Computed values

compound; symmetry; case; method; result; measured
Bi1 Cl1 Mg2; R3m, #160; -; MACE-MPA-0 (machine-learned potential); lowest optical-branch frequency at the BZ center (negative for an imaginary mode) -49.32 cm-1; -
ordered Al₁.₇₅In₀.₂₅NP; Cm, #8; (010) plane strained biaxially by +2%; DFT-LDA; "E_strained − E_unstrained 9.574 meV atom⁻¹; avg. in-plane stress (+ = tension) 5.053 GPa"; -
ordered Ge₀.₆₂₅Si₀.₃₇₅; R3m, #160; ε_[0001] = +1.5%, uniaxial; GGA-PBEsol; volume per atom 21.8 A^3/atom; -
rutile titanium(IV) oxide; -; -; DFT-LDA; volume per atom 10.1 A^3/atom; volume = 10.39 Å³/atom (diffraction)